Calculated properties

compound, space group, case, theory, remark, highest zone-center phonon [cm-1], expt.
monoclinic SbTeS, C2/m, -, PET-OMAD-S (machine-learned potential), doubtful: it relaxed to a cell whose proportions differ from the given one's by over 8%; without LO-TO splitting, 296, -
tetragonal Ti3Au, P4/mmm, -, EAM (force field), doubtful: it relaxed to a cell whose proportions differ from the given one's by over 8%; without LO-TO splitting, 257, -
hexagonal In2AlAs3, P63mc, -, DFT (PBEsol), without LO-TO splitting, 357, -
tetragonal Hf5Pd, P4/mmm, -, HSE06 hybrid DFT, without LO-TO splitting, 146, -
tetragonal VMo2, I4/mmm, -, HISS, without LO-TO splitting, 335, -
trigonal Ti6O, P-31m, [11-20] axis strained uniaxially by +1%, DFT (PBEsol), without LO-TO splitting, 516, -
rhombohedral RbK4AuP2, R-3m, -, HSE03, without LO-TO splitting, 304, -
tetragonal Cu2InGaTe4, I-42m, under biaxial strain of +1% in the (001) plane, r2SCAN meta-GGA, without LO-TO splitting, 210, -
trigonal GaGeSb, P-3m1, -, SevenNet-l3i5 (machine-learned potential), without LO-TO splitting, 221, -
orthorhombic Au3Cu5, Cmmm, under biaxial strain of +2.4% in the (001) plane, MACE-MPA-0 (machine-learned potential), without LO-TO splitting, 187, -
HfPtZn2, F-43m, -, DFT (PBEsol), without LO-TO splitting, 177, -
monoclinic Cs2Na3LiAsP, Pm, -, DFT (PBEsol), without LO-TO splitting, 294, -
trigonal lutetium oxide, P-3m1, pressure: 8 GPa, DFT (PBEsol), without LO-TO splitting, 562, Lu2O3 (Ia-3) at ambient pressure: highest zone-centre phonon = 612 cm⁻¹ (Raman)
PtBiTe, Pmn21, -, HSE06 hybrid DFT, without LO-TO splitting, 165, -
Au3Cu, Pm-3m, -1.5% uniaxial strain along [111], PET-OMAD-S (machine-learned potential), without LO-TO splitting, 168, -
rhombohedral Cs3Ag3As2, R-3m, in the unit cell of Cs3Ag3P2, DFT (PBEsol), without LO-TO splitting, 242, -
Ti8PbGe3, Imm2, at 5 GPa, DFT (PBEsol), without LO-TO splitting, 330, -
tetragonal InSc2Zr, P4/mmm, -, DFT (PBEsol), without LO-TO splitting, 213, -
hexagonal Ca3As2P, P-62m, "uniaxial [0001] strain of +1.5%, laterally clamped", r2SCAN meta-GGA, without LO-TO splitting, 403, -
LaAlTe2, Pm, -3.6% uniaxial strain along [001], PET-OMat-S (machine-learned potential), without LO-TO splitting, 281, -
Li2TlSbO4, I-42m, -, HISS+SOC, without LO-TO splitting, 762, -
tetragonal CaScSb, P4/nmm, -, PET-OMat-S (machine-learned potential), without LO-TO splitting, 227, -
Mg3SnSe4, I-42m, -, r2SCAN meta-GGA, without LO-TO splitting, 284, -
Cu2ZnSiS2Se2, C2, -, MACE-MPA-0 (machine-learned potential), without LO-TO splitting, 435, -
chalcopyrite copper aluminum ditelluride, -, under biaxial strain of +3% in the (100) plane, DFT (PBEsol), without LO-TO splitting, 309, -
rhombohedral Bi4Se3, R-3m, -, rVV10, without LO-TO splitting, 156, -
rhombohedral Mo2AlC, R-3m, -, DFT (PBEsol), without LO-TO splitting, 655, -
orthorhombic RbBa2TaO5, Immm, -, PET-OMat-S (machine-learned potential), without LO-TO splitting, 650, -
hexagonal SrPdAg4, P-6m2, under biaxial strain of -1% in the (10-10) plane, PET-OMAD-S (machine-learned potential), without LO-TO splitting, 218, -
tetragonal LaPtNAs, P4/nmm, -, DFT (PBEsol), without LO-TO splitting, 654, -
rhombohedral Ga2Se2Te, R-3m, in the unit cell of Sb2Se2Te, DFT-LDA, without LO-TO splitting, 186, -
rhombohedral KHBr2, R-3m, -, r²SCAN+D3(BJ), without LO-TO splitting, 870, -